DFT results

When a nanosheet of zirconium diselenide is calculated with HSE06, the calculated minimum direct band gap is 1.849 eV.
We ran PBE on Li₂TaNbO₆ (R3) and found that its cell parameter a is 5.250 Å, its c is 14.47 Å, its D_calc is 5.534 g/cc, its mean nearest-neighbour distance is 1.959 Å, its smallest first-neighbour distance of tantalum is 1.912 Å and its d_max from Ta to its first coordination shell is 2.120 Å.
When VCr₂Sn (Fm-3m) is calculated with r2SCAN (remark: doubtful), the near-Fermi-level density of states (DOS, window half-width ≈ 0.2 eV) is 0.210 states/eV per atom, the Fermi velocity averaged over the Fermi surface is 2.682 10⁵ m/s, the spin polarization around the Fermi energy is -52.84 %, the VRH shear modulus G is 90.53 GPa, the modulus of elasticity (Hill average) is 217.7 GPa and the elastic tensor component C11 is 215.4 GPa.
When TiMoSi₄ (F222) is calculated with PBE, the E_f is -0.50 eV atom⁻¹.
We ran Stillinger-Weber (force field) on HgZnTe2 (P-4m2) (-0.75% uniaxial strain along [110]) (remark: without LO-TO splitting) and found that its maximum zone-center phonon frequency (no LO-TO splitting) is 261 cm-1.
When HgMgS₂ (P3m1) is calculated with PBE, the frequency of the lowest Γ-point optical mode (negative values denote imaginary frequencies) is 48.45 cm-1.
When VFe₂Al (Fm-3m) is calculated with r2SCAN (remark: without LO-TO splitting), the maximum zone-center phonon frequency (no LO-TO splitting) is 393 cm-1.
We ran EAM (force field) on FeCo₂Ni₄Au (Pmm2) (under biaxial strain of +1% in the (100) plane) and found that its ΔE vs. the undeformed cell is 1.048 meV per atom and its mean biaxial stress (tension positive) is 1.380 GPa.
We ran PBEsol on tetragonal rutile vanadium dioxide and found that its near-Fermi-level density of states (DOS, window half-width ≈ 0.2 eV) is 0.502 states/eV per atom, its spin polarization around the Fermi energy is 82.82 % and its maximum spin magnetic moment on a single atom is 1.014 μ_B.
When Ba₂YFe₃O₇ (C2/m) is calculated with PBE+U, the mean atomic volume is 14.3 Å³ per atom.
We ran PBE0@PBE on MgCd₂Se₃ (Imm2) and found that its calculated minimum direct band gap is 2.735 eV.
We ran PBE+D3(BJ) on Ba₂AuGaF₈ (P4mm) and found that its near-Fermi-level density of states (DOS, window half-width ≈ 0.4 eV) is 0.139 states/eV per atom.
When rock-salt YN (Fm-3m) (-1.6% biaxial strain in the (001) plane) is calculated with r2SCAN, the calculated minimum direct band gap is 0.883 eV. In experiments on unstrained YN (Fm-3m), the smallest direct gap is 1.45 eV (powder, optical absorption edge).
When La₂S₂Te (I4/mmm) is calculated with PET-OMat-S (machine-learned potential), the mean atomic volume is 30.7 Å³ per atom.
We ran PBEsol on TiNbRu2 (P4/mmm) and found that its cell parameter a is 4.375 Å, its c is 3.097 Å, its D_calc is 9.608 g/cc, its mean nearest-neighbour distance is 2.680 Å, its smallest first-neighbour distance of titanium is 2.680 Å and its d_max from Ti to its first coordination shell is 2.680 Å.
When TiMoSe₂S₂ (P-6m2) (under biaxial strain of -3% in the (0001) plane) is calculated with LDA, the near-Fermi-level density of states (DOS, window half-width ≈ 0.2 eV) is 0.307 states/eV per atom.
When AuAg₉In₂ (Cmmm) is calculated with PBE, the near-Fermi-level density of states (DOS, window half-width ≈ 0.4 eV) is 0.294 states/eV per atom.
When HfVNi₆ (P-6m2) is calculated with MACE-MPA-0 (machine-learned potential), the mean atomic volume is 12.1 Å³ per atom.
We ran WC on HfWSi₄ (F222) and found that its near-Fermi-level density of states (DOS, window half-width ≈ 0.2 eV) is 0.265 states/eV per atom.
We ran PBEsol on rutile niobium dioxide (at 12 gigapascals) and found that its near-Fermi-level density of states (DOS, window half-width ≈ 0.2 eV) is 0.464 states/eV per atom.
We ran HSE06 on a sheet of PtSe2 (+2.4% uniaxial strain in its plane, at right angles to a shortest lattice vector, other dimensions held) and found that its conduction band minimum below the vacuum level is 4.27 eV.
We ran PBE on Zr₂NbV₂Re (C2/m) (+3% biaxial (010) strain at constant perpendicular cell length) and found that its calculated E_gap is 0.00 eV.
When TiCoNi₂Al₂ (Amm2) is calculated with PBE, the near-Fermi-level density of states (DOS, window half-width ≈ 0.2 eV) is 0.726 states/eV per atom.
When Fe3GaC (Pm-3m) (no spin) is calculated with PBEsol, the calculated E_gap is 0.00 eV.
We ran r2SCAN on Ga₄AlP₅ (R3m) (+4.5% shear, axes [11-20] and [1-100]) and found that its electron band mass is 0.38 m0.
When PbMnAs₂ (R3m) (at 4 gigapascals) is calculated with BLYP, the magnetization M is 0.92 Bohr magnetons per atom.
When PtNi₃Ge₂Si₂ (Pm) (under biaxial strain of -0.75% in the (001) plane) is calculated with SevenNet-l3i5 (machine-learned potential), the ΔE vs. the undeformed cell is 0.772 meV per atom and the mean biaxial stress (tension positive) is -1.200 GPa.
We ran PBE on Cs₂MnSnTe₄ (Fddd) (uniaxially strained by +2.4% along [010]) and found that its electron band mass is 0.35 m0.
When MoO2 (Fm-3m) (on the lattice of RhO2) is calculated with PBEsol, the magnetization M is 0.67 Bohr magnetons per atom.
When a sheet of GeSe (on the lattice of GeS) is calculated with HSE06@PBE, the calculated E_gap is 0.41 eV.
We ran SevenNet-0 (machine-learned potential) on GeTiO₄ (P-3m1) (62% unlike-species pairs, P-3m1 ordering) and found that its energy relative to the P-6m2 ordering is 15.06 meV per atom.
When W3Ge2Si4 (Fmm2) (+2.4% uniaxial strain along [010]) is calculated with LDA (remark: doubtful), the near-Fermi-level density of states (DOS, window half-width ≈ 0.2 eV) is 0.127 states/eV per atom.